Calculated properties

When ordered Sn0.125Si0.375Ge0.5 (space group I212121, no. 24) is calculated with DFT (PBEsol), the atomic volume is 22.8 Å^3/atom.
When MgTiO3 (R-3) is measured, the volume is 10.25 Å³/atom (diffraction). We ran PET-OMAD-S (machine-learned potential) on geikielite (MgTiO3) (space group R-3, no. 148) and found that its atomic volume is 10.2 Å^3/atom.
When S3 W1 (space group P6/mmm, no. 191) (at a pressure of 2 GPa) is calculated with SevenNet-0 (machine-learned potential), the atomic volume is 26.5 Å^3/atom.
Experiment gives unstrained ZrO2 (P21/c) a volume of 11.74 Å³/atom (diffraction). We ran rigid-ion Morse (force field) on rutile-type ZrO2 (space group P42/mnm, no. 136) (ε_biax = -0.5% in the (001) plane) and found that its atomic volume is 12.7 Å^3/atom.
When Mo1 N2 Zr1 (space group P-6m2, no. 187) is calculated with DFT (PBE), the atomic volume is 11.0 Å^3/atom.
Measurements on unstrained Li1 Pt7 (Fm-3m) find a volume of 14.41 Å³/atom (diffraction). We ran GFN1-xTB (tight binding) on Li1 Pt7 (space group Fm-3m, no. 225) (+0.8% [110] uniaxial strain) and found that its atomic volume is 15.7 Å^3/atom.
When C1 Ge3 Si6 Sn2 (space group P1, no. 1) (ε_biax = +1% in the (010) plane) is calculated with DFT (PBEsol), the atomic volume is 20.8 Å^3/atom.
In the lab, unstrained Co2 Zr1 (Fd-3m) shows a volume of 13.89 Å³/atom (diffraction). We ran DFT (PBEsol) on Co2 Zr1 (space group Fd-3m, no. 227) (ε_biax = +0.5% in the (001) plane) and found that its atomic volume is 13.2 Å^3/atom.
We ran DFT (PBE) on chalcopyrite ZnSnP2 (space group I-42d) and found that its atomic volume is 23.2 Å^3/atom.
We ran PET-OMat-S (machine-learned potential) on O5 V1 W1 (space group I4mm, no. 107) and found that its atomic volume is 17.5 Å^3/atom.
When Ag1 Li1 O1 (space group P-42m, no. 111) is calculated with SevenNet-0 (machine-learned potential), the atomic volume is 15.4 Å^3/atom.
We ran GFN1-xTB (tight binding) on Mo1 S1 Se1 (space group P-6m2, no. 187) (ε_biax = -0.75% in the (0001) plane) (remark: doubtful: it relaxed to a cell whose proportions differ from the given one's by over 8%) and found that its atomic volume is 18.7 Å^3/atom.
We ran DFT (PBE) on O2 Pb1 Sn1 (space group R3m, no. 160) and found that its atomic volume is 19.0 Å^3/atom.
We ran r2SCAN meta-GGA on O10 Ta3 V1 (space group Pm, no. 6) (-1% [100] uniaxial strain) and found that its atomic volume is 13.3 Å^3/atom.
We ran PBE+D3(BJ) on B2 N1 P1 (space group Cmm2, no. 35) (at a pressure of 4.5 GPa) and found that its atomic volume is 11.2 Å^3/atom.
When ordered Hf0.25Ti0.75Si (space group Pm, no. 6) (-1.5% [100] uniaxial strain) is calculated with DFT (PBEsol), the atomic volume is 15.0 Å^3/atom.
We ran PET-MAD-S 1.6 (machine-learned potential) on ordered Mg0.5Zn0.5O (space group Pmn21, no. 31) (-0.8% [001] uniaxial strain) and found that its atomic volume is 11.8 Å^3/atom.
We ran DFT (PBEsol) on As2 Ca1 Pd2 (space group I4/mmm, no. 139) (ε_biax = -4.5% in the (001) plane) and found that its atomic volume is 17.9 Å^3/atom.
We ran MACE-MPA-0 (machine-learned potential) on Bi1 N1 O2 Sr1 (space group I4/mcm, no. 140) and found that its atomic volume is 15.5 Å^3/atom.
When Hg1 Mg2 S1 Te3 Zn1 (space group Pmm2, no. 25) (ε_biax = +0.5% in the (001) plane) is calculated with r2SCAN meta-GGA, the atomic volume is 29.9 Å^3/atom.
When Sb2Se3 (Pnma) is measured, the volume is 26.92 Å³/atom (diffraction). We ran rev-vdW-DF2 on orthorhombic Sb2Se3 (space group Pnma) and found that its atomic volume is 27.4 Å^3/atom.
When Fe3 Li3 O8 Pd1 (space group R-3m, no. 166) (ε_biax = -1.6% in the (0001) plane) is calculated with DFT (PBEsol), the atomic volume is 9.6 Å^3/atom.
When Ni1 Te1 (P63/mmc) is measured, the volume is 18.15 Å³/atom (diffraction). When Ni1 Te1 (space group R3m, no. 160) is calculated with CHGNet 0.3.0 (machine-learned potential), the atomic volume is 19.6 Å^3/atom.
We ran DFT (PBEsol) on Al1 Ga1 In1 P3 (space group P3m1, no. 156) (ε_biax = -1% in the (10-10) plane) and found that its atomic volume is 21.6 Å^3/atom.
When Pt3 Si2 Zn3 (space group Pmmm, no. 47) is calculated with MACE-MPA-0 (machine-learned potential), the atomic volume is 14.3 Å^3/atom.
We ran PET-OMat-S (machine-learned potential) on NbTaCSi (space group R3m) (at 10 GPa) and found that its atomic volume is 13.6 Å^3/atom.
We ran PET-MAD-S 1.6 (machine-learned potential) on ordered Sn0.375Si0.125Ge0.5 (space group P3m1, no. 156) (+1% [0001] uniaxial strain) and found that its atomic volume is 27.2 Å^3/atom.
We ran PET-OMat-S (machine-learned potential) on ordered Ga0.5Al0.5As (space group C2, no. 5) and found that its atomic volume is 23.7 Å^3/atom.
When Ge9 Si2 Sn1 (space group Cm, no. 8) (+3% [010] uniaxial strain) is calculated with r2SCAN meta-GGA, the atomic volume is 23.6 Å^3/atom.
We ran MACE-MPA-0 (machine-learned potential) on Ag1 Cu1 Li2 S2 (space group P-6m2, no. 187) (at a pressure of 4 GPa) and found that its atomic volume is 15.2 Å^3/atom.
As measured, Pb1 Se2 Ta1 (P-6m2) has a volume of 23.96 Å³/atom (diffraction). We ran PET-MAD-S 1.6 (machine-learned potential) on Pb1 Se2 Ta1 (space group P-6m2, no. 187) and found that its atomic volume is 24.8 Å^3/atom.
When Al1 C1 Ni3 (space group Pm-3m, no. 221) (ε_biax = -1.5% in the (001) plane) is calculated with DFT (PBEsol), the atomic volume is 10.2 Å^3/atom.